We ran r2SCAN on TaW₅N₆ (Pm) and found that its volume is 10 Å^3/atom.
We ran PBEsol on Ti₃Nb₃Al₂C₄ (P3̄m1) (biaxial ε∥ = +2%, (0001) plane) and found that its volume is 13 Å^3/atom.
We ran PBE on CrPd₃ (R3̄m) (remark: not the ground state) and found that its volume is 14 Å^3/atom.
We ran PET-OMat-S (machine-learned potential) on hexagonal Laves phase TiFe₂ (biaxial ε∥ = -1.6%, (0001) plane) and found that its volume is 12 Å^3/atom. In experiments on unstrained TiFe2 (P63/mmc), the volume is 13.00 Å³/atom (diffraction).
When MgZn₃O₄ (Cm) (biaxial ε∥ = +3%, (001) plane) is calculated with CHGNet 0.3.0+D3(BJ) (machine-learned potential), the volume is 12 Å^3/atom.
We ran PBEsol on TaVN₂ (P4/mmm) (under 10 GPa pressure) and found that its volume is 9 Å^3/atom.
When Cr3O (P-31c) is calculated with PBEsol, the volume is 10 Å^3/atom.
We ran PBEsol on FeCoNiPt (P4/mmm) and found that its volume is 12 Å^3/atom.
When In₃AlN₄ (P3m1) is calculated with PBEsol, the volume is 14 Å^3/atom.
When cotunnite HfO₂ (Pnma) (under 1.5 GPa pressure) is calculated with PBEsol, the volume is 10 Å^3/atom. Experiment gives HfO2 (P21/c) at ambient pressure a volume of 11.53 Å³/atom (diffraction).
We ran LDA on In₇PAs₅Sb (R3m) and found that its volume is 28 Å^3/atom.
When Sr2LaTaO6 (P4/mmm) is calculated with MACE-MPA-0 (machine-learned potential), the volume is 16 Å^3/atom.
When ScSb₃Se₃Te₃ (Cm) (under 2 GPa pressure) is calculated with LDA, the volume is 27 Å^3/atom.
When GeSi3C3Sn (R3m) is calculated with PET-OMAD-S (machine-learned potential), the volume is 14 Å^3/atom.
When Ca₂SiCO₆ (R32) (biaxial ε∥ = +1.2%, (0001) plane) is calculated with PBE, the volume is 14 Å^3/atom.
We ran PBEsol on Nb₂RuNiSi₂ (R3̄m) and found that its volume is 16 Å^3/atom.
When alpha-ZrSi is calculated with PBEsol, the volume is 17 Å^3/atom. As measured, it has a volume of 17.41 Å³/atom (diffraction).
When GaSb₂PAs₂ (I4̄m2) is calculated with PBE, the volume is 28 Å^3/atom.
We ran PET-OMat-S (machine-learned potential) on L11 PtCu (R3̄m) (uniaxial strain ε = +1% along [0001]) and found that its volume is 14 Å^3/atom.
We ran SevenNet-0+D3(BJ) (machine-learned potential) on LaNbO₄ (P4̄m2) (remark: doubtful) and found that its volume is 12 Å^3/atom. Experiment gives LaNbO4 (C2/c) a volume of 13.85 Å³/atom (diffraction).
When NbW (Pm3̄m) is calculated with PBE, the volume is 17 Å^3/atom.
When CuNiF₄ (Cmmm) (uniaxial strain ε = +1.5% along [100]) is calculated with PET-OMat-S (machine-learned potential), the volume is 12 Å^3/atom.
We ran PBE+U on Mg₂V₂CrO₈ (Cmce) and found that its volume is 12 Å^3/atom.
When Ta3Ru2 (P4/mmm) (at 4.5 GPa) is calculated with PBEsol, the volume is 16 Å^3/atom.